DFT results

r2SCAN+D3(BJ) predicts that a two-dimensional (2D) nanosheet of PbI$_{2}$ has a computed band gap of 2.99 eV. GLLB-SC predicts that monoclinic Zn$_{6}$SSe$_{5}$ [Cm] has a computed band gap of 2.45 eV. HSE06@PBE gives Sn2Ge2SSe3 [Pm] (4 + 4 superlattice) a computed band gap of 0.90 eV. LDA gives trigonal WMoS$_{3}$Se [P3m1] (2 + 2 superlattice) a computed band gap of 0.65 eV. AM05 predicts that zinc-blende SiGe [F-43m] (1 + 1 superlattice) has a computed band gap of 0.53 eV. As measured, Si0.5Ge0.5 (alloy, amorphous) has an optical gap of 1.43 eV (film, hydrogenated a-Si,Ge:H, about 50 at.% Ge, magnetron sputtered, Tauc plot). PBEsol gives CaLaBi [Cmm2] (2 + 2 superlattice) a computed band gap of 0.00 eV. HSE06 predicts that 2H delafossite GaCuO$_{2}$ has a computed band gap of 2.22 eV. In experiments on GaCuO2 (phase not stated), the optical gap is 3.6 eV (direct absorption edge, at F and L points). RPBE gives hexagonal TiHfC$_{2}$ [P-6m2] a computed band gap of 0.00 eV. HSE06 gives a two-dimensional (2D) nanosheet of WSeTe (two layers, parallel, Te over Se) a computed band gap of 1.28 eV. LDA gives orthorhombic SnPdCu$_{2}$ [Pmn2$_{1}$] a computed band gap of 0.00 eV. LDA+SOC gives a two-dimensional (2D) nanosheet of WSSe (two layers, turned 180°, Se over S) a computed band gap of 0.78 eV. HSE06+D3(BJ) gives a two-dimensional (2D) nanosheet of Bi$_{2}$SSe$_{2}$ (two layers, turned 180°, Se over Bi) a computed band gap of 1.01 eV. optB88-vdW gives trigonal BiInCuPd [P3m1] a computed band gap of 0.00 eV. r²SCAN gives a two-dimensional (2D) nanosheet of BeSiCS a computed band gap of 0.68 eV. rev-vdW-DF2 predicts that tetragonal PbGeZn$_{2}$O$_{4}$ [P4mm] (2 + 2 superlattice) has a computed band gap of 0.88 eV. PBE+D3(BJ) gives rhombohedral PbSiGe$_{2}$ [R3m] a computed band gap of 0.00 eV. PBE+D3(BJ) gives trigonal MoWSe$_{2}$S$_{2}$ [P3m1] (2 + 2 superlattice) a computed band gap of 0.62 eV. Experiment gives MoWSe2S2 (alloy, P63/mmc) an optical gap of 1.74 eV (nanostructure, UV-Vis absorbance). r2SCAN+rVV10 gives orthorhombic GaSrSi [Pmma] (1 + 1 superlattice) a computed band gap of 0.00 eV. HSE06@PBE gives monoclinic AlInN$_{2}$ [Cm] a computed band gap of 2.29 eV. Experimentally, Al0.5In0.5N (alloy, wurtzite, P63mc) has an optical gap of 2.56 eV (film, sputtered on sapphire, degenerate n-type 10^20-10^21 cm-3, Burstein-Moss shifted). PBE gives orthorhombic Ga$_{2}$Al$_{2}$P$_{3}$N [Amm2] (1 + 1 superlattice) a computed band gap of 0.00 eV. GW (G₀W₀@PBEsol) gives defect chalcopyrite Ga$_{2}$HgS$_{4}$ [I-4] a computed band gap of 2.65 eV. In experiments on Ga2HgS4 (I-4), the band gap is 2.84 eV (defect chalcopyrite, 298 K). GW (G₀W₀@PBE) gives trigonal GaAlN$_{2}$ [P3m1] (1 + 1 superlattice) a computed band gap of 3.87 eV. PBE0@PBE gives orthorhombic InYOSe [Pmm2] a computed band gap of 1.31 eV. optB88-vdW gives GaAlIn₂As₄ [Pm] (1/1 superlattice) a computed band gap of 0.26 eV. PBEsol gives paraelectric TaLiO$_{3}$ a computed band gap of 3.29 eV. Experiment gives TaLiO3 (R3c) a band gap of 4.7 eV. TPSS gives trigonal AuAg [P3m1] (2 + 2 superlattice) a computed band gap of 0.00 eV. r2SCAN+rVV10 gives a two-dimensional (2D) nanosheet of MoS$_{2}$ a computed band gap of 1.90 eV. GW (G₀W₀@PBE) predicts that RbLiSe [P4/nmm] has a computed band gap of 3.78 eV. PBE predicts that orthorhombic Sb$_{3}$AlAs$_{4}$ [Pmm2] has a computed band gap of 0.00 eV. revPBE predicts that tetragonal PdNi [P4/mmm] (3 + 3 superlattice) has a computed band gap of 0.00 eV. GW (G₀W₀@PBE) predicts that RbAu3PI [P3m1] has a computed band gap of 0.39 eV. HSE06@PBE predicts that a two-dimensional (2D) nanosheet of AlInCdS$_{4}$ (two layers, parallel, S over S) has a computed band gap of 1.88 eV.